Computed values

Within MACE-MPA-0 (machine-learned potential), orthorhombic Ag₂Fe in Pnma, no. 62 is found to have a bulk modulus B of 95 GPa.

hexagonal Ni₃Co₃Fe in P6₃/m, no. 176 (-3.6% biaxial strain in the (0001) plane) was studied in r2SCAN, where its density of states within about 0.4 eV of the Fermi energy equals 0.620 states/eV per atom, its spin polarization near EF equals -58.54 %, its largest atomic spin magnetic moment equals 2.913 Bohr magnetons, its E_strain equals 46.46 meV/atom and its average in-plane stress (σxx + σyy)/2 (tensile > 0) equals -21.17 GPa.

Within rVV10, trigonal WTaSSe₃ in P3̄m1, no. 164 is found to have a cell volume per atom of 21 Å³ per atom.

Within r2SCAN, monoclinic Bi₅Ir₂O₁₂ in C2/m, no. 12 (+1.5% shear strain between [001] and [010]) is found to have an average nearest-neighbor distance of 2.169 Å, a min. O–1NN distance of 1.977 Å and a maximum first-shell O–neighbour separation r_max of 2.466 Å.

orthorhombic AlV₂ in Cmcm, no. 63 was studied in PET-OMat-S (machine-learned potential) (remark: without LO-TO splitting), where its highest phonon wavenumber at q = 0 (without LO–TO splitting) equals 377 cm-1.

monoclinic Sn₃Br₈ in P2₁/c, no. 14 was studied in CAM-B3LYP, where its theoretical minimum direct band gap equals 4.388 eV.

tetragonal MnCu₄Te₄ in I4̄2m, no. 121 was studied in r2SCAN, where its cell volume per atom equals 23 Å³ per atom.

Within LDA, Sr3MgO4 in Pm-3m is found to have a cell volume per atom of 15 Å³ per atom.

Within optB88-vdW, cubic La₂SbSe in Fd3̄m, no. 227 (remark: doubtful: it includes the strain energy of another functional's geometry) is found to have an E_f of -1.7 eV/atom.

orthorhombic PdV₂ in Cmcm, no. 63 was studied in r2SCAN, where its density of states within about 0.4 eV of the Fermi energy equals 1.002 states/eV per atom and its energy difference ΔE with respect to the Fmmm ordered configuration equals 33.01 meV/atom.

Within HSE06, trigonal InScSe₂O₈ in P3̄m1, no. 164 is found to have an E_onset (α = 10 μm⁻¹) of 5.074 eV, a reflectivity R(λ = 589 nm) of 8.280 %, an index of refraction n for 589 nm light of 1.808, an imaginary part of the refractive index at 589 nm of 0.000, an index of refraction n for 193 nm light of 2.608 and an imaginary part of the refractive index at 193 nm of 0.255.

Within MACE-MPA-0 (machine-learned potential), Sr2HfIrO6 in C2/m is found to have a bulk modulus B of 156 GPa.

Within r2SCAN, NbWB2 in P1 (P1 order with 60% unlike pairs) is found to have a mass density of 11.44 g/cm3, an average nearest-neighbor distance of 2.108 Å, a lattice parameter a of 5.545 Å, a b-axis length of 5.549 Å and a lattice parameter c of 6.462 Å.

Within r2SCAN, tetragonal CuInTe₂ (copper indium ditelluride) in I4̄2d, no. 122 (-1% biaxial strain in the (001) plane) is found to have a theoretical minimum direct band gap of 0.429 eV. When unstrained CuInTe2 (I-42d) is measured, the band gap is 0.95 eV.

ScPb in Pnma was studied in vdW-DF-cx (remark: doubtful: it includes the strain energy of another functional's geometry), where its E_f equals -0.3 eV/atom.

HPC-bismuth sesquioxide was studied in r2SCAN, where its effective mass of electrons equals 0.42 mₑ.

LuNi2 in Fd-3m (on the lattice of ScNi2) was studied in r2SCAN+rVV10, where its density of states within about 0.2 eV of the Fermi energy equals 0.516 states/eV per atom and its largest atomic spin magnetic moment equals 0.000 Bohr magnetons.

ZrPtSi3 in P2/m was studied in PET-OMat-S (machine-learned potential), where its frequency of the lowest Γ-point optical mode (negative values denote imaginary frequencies) equals 66.24 cm-1.

Within r2SCAN, monoclinic Ta₂Zr₂C₃ in C2/m, no. 12 (at 1.5 GPa) is found to have a maximum first-shell Zr–neighbour separation r_max of 2.360 Å and a volume change of -0.670 %.

Within MACE-MPA-0+D3(BJ) (machine-learned potential), orthorhombic GaSeCl in Pmmn, no. 59 is found to have a cell volume per atom of 22 Å³ per atom.

tetragonal Rh₂CrCa in P4/mmm, no. 123 (at 9 GPa) was studied in PBEsol, where its volume change equals -5.942 %.

Within MACE-MPA-0 (machine-learned potential), Cs3K2AgSb2 in R-3m (-2.4% biaxial strain in the (10-10) plane) is found to have a cell volume per atom of 41 Å³ per atom.

AgP2VS6 in P2/c was studied in r2SCAN+D3(BJ), where its density of states within about 0.4 eV of the Fermi energy equals 0.253 states/eV per atom, its spin polarization near EF equals 65.48 % and its largest atomic spin magnetic moment equals 1.885 Bohr magnetons.

Within LDA, tetragonal Li₈Pd in I4/mmm, no. 139 is found to have a density of states within about 0.2 eV of the Fermi energy of 0.403 states/eV per atom.